{"compound": "orthorhombic RbVO₃", "space_group": "Pbcm", "method": "r²SCAN", "volume per atom [Å^3/atom]": 17, "experiment": "volume 17.18 Å³/atom (diffraction)"}
{"compound": "tetragonal LuCu₂Si₂", "space_group": "I4/mmm", "method": "r²SCAN", "volume per atom [Å^3/atom]": 15}